Benchmark for SrGe(PO4)2 (C2/c)

### Volume
| source | value | notes |
|---|---|---|
| r²SCAN | 12.27 Å³/atom | calculated |
| expt. | 12.17 Å³/atom | 293 K, diffraction |